Calculated properties

## intermetallic EuPd (Cmcm, no. 63)
DFT (r2SCAN) results
elastic shear modulus: 22 GPa
modulus of elasticity: 59 GPa

## strontium disilicide (P42/mmc, no. 131)
DFT (r2SCAN) results
E_f: -0.38 eV atom⁻¹
experimental value: SrSi2 (I41/amd): formation enthalpy = -120.9 kJ/mol (298 K, Knudsen effusion mass spectrometry and weight loss)

## rubidium lithium yttrium fluoride (RbLi2YF6) (P21, no. 4)
DFT (r2SCAN) results
elastic shear modulus: 29 GPa
modulus of elasticity: 74 GPa

## niobium dioxyfluoride (P3121, no. 152)
DFT (r2SCAN) results
cell volume per atom: 15.1 Å³/atom

## vanadium dioxide (Cm, no. 8)
r2SCAN+U results
theoretical min. direct gap: 0.45 eV

## PbSi2O5 (Pmn21, no. 31)
DFT (PBE) results
magnetization M: 0.00 μB/atom

## HgFe2OF5 (I-4m2, no. 119)
r2SCAN+U results
cell volume per atom: 15.8 Å³/atom

## CuVO3 (Cmcm)
DFT (r2SCAN) results
magnetization M: 0.00 μB/atom

## iron aluminum carbide (Fe3AlC) (R-3m, no. 166)
DFT (r2SCAN) results
largest atom-resolved magnetic moment: 2.13 Bohr magnetons
spontaneous magnetization: 0.00 T
absolute value of the spin polarization at E_F: 0.0 %
energy advantage of parallel spin alignment over the best alternative arrangement: -82 meV per magnetic atom

## intermetallic Ni5Be3 (P4/mmm, no. 123)
DFT (r2SCAN) results
calculated density: 7.30 g/cm³
energy relative to competing phases: 21 meV atom⁻¹
cohesive energy E_c: 4.66 eV atom⁻¹
D(E_F): 0.76 per eV per atom

## K4PdP2Br2 (Ima2, no. 46)
r2SCAN+rVV10 results
E_f: -1.17 eV atom⁻¹

## calcium iron niobium oxide (Ca2FeNbO6) (R3, no. 146), element: Li
r2SCAN+U results
average Li insertion potential: 1.79 V

## MnFeIr (I4mm)
DFT (r2SCAN) results
E_f: -0.17 eV atom⁻¹

## potassium copper arsenide (KCu4As2) (R-3m, no. 166)
DFT (PBE) results
theoretical VBM–CBM gap: 0.00 eV

## BaAu3Ge (P4/nmm)
DFT (r2SCAN) results
cell volume per atom: 23.5 Å³/atom

## BaBiNiRuO6 (R3, no. 146)
DFT (r2SCAN) results
largest atom-resolved magnetic moment: 1.62 Bohr magnetons
spontaneous magnetization: 0.00 T
energy advantage of parallel spin alignment over the best alternative arrangement: -24 meV per magnetic atom

## yttrium palladium arsenide (YPdAs) (P63/mmc, no. 194)
DFT (r2SCAN) results
theoretical VBM–CBM gap: 0.00 eV

## AgPbBiFe2S6 (Imm2)
r2SCAN linear response, mean field results
Néel temperature in the mean-field approximation (linear response): 1194 K

## cesium lithium indium hydride (Cs2LiInH6) (R-3m, no. 166)
DFT (r2SCAN) results
cell volume per atom: 16.7 Å³/atom

## intermetallic AuCd (P6/mmm, no. 191)
DFT (r2SCAN) results
magnetization M: 0.00 μB/atom

## thallium niobium selenide (TlNbSe2) (P-6m2, no. 187)
r2SCAN+rVV10 results
cell volume per atom: 22.6 Å³/atom

## NaLaMgWO6 (C2/m, no. 12)
hybrid DFT (HSE06) results
theoretical VBM–CBM gap: 4.68 eV

## lithium iron fluoride (LiFe2F6) (P1, no. 1)
r2SCAN+U results
calculated density: 3.76 g/cm³

## potassium nickel oxide (K5Ni2O6) (C2/m, no. 12)
DFT (r2SCAN) results
largest atom-resolved magnetic moment: 1.84 Bohr magnetons
spontaneous magnetization: 0.00 T
energy advantage of parallel spin alignment over the best alternative arrangement: -2 meV per magnetic atom

## monoclinic arsenic(III) selenide (P21/c, no. 14)
DFT (r2SCAN) results
magnetization M: 0.00 μB/atom

## intermetallic ScFe6Sn6 (P6/mmm, no. 191)
DFT (r2SCAN) results
calculated density: 8.16 g/cm³
energy relative to competing phases: 51 meV atom⁻¹
cohesive energy E_c: 4.03 eV atom⁻¹
D(E_F): 0.45 per eV per atom

## Mn4OS3 (R3m, no. 160)
DFT (PBE) results
magnetization M: 1.25 μB/atom

## CsOsO3F3 (R3, no. 146)
r2SCAN+rVV10 results
calculated density: 5.31 g/cm³
energy relative to competing phases: -62 meV atom⁻¹
cohesive energy E_c: 4.46 eV atom⁻¹

## sodium lithium manganese sulfide (NaLiMn3S4) (P-42m, no. 111)
DFT (r2SCAN) results
cell volume per atom: 21.9 Å³/atom

## CsRuAs (P4/nmm)
DFT (PBEsol) results
calculated density: 6.43 g/cm³
D(E_F): 0.30 per eV per atom

## iron vanadium sulfide (FeVS2) (P-3m1, no. 164)
DFT (r2SCAN) results
calculated density: 4.53 g/cm³
energy relative to competing phases: 66 meV atom⁻¹
cohesive energy E_c: 4.68 eV atom⁻¹

## TlAl3Te5 (Cmc21)
r2SCAN+rVV10 results
cell volume per atom: 34.8 Å³/atom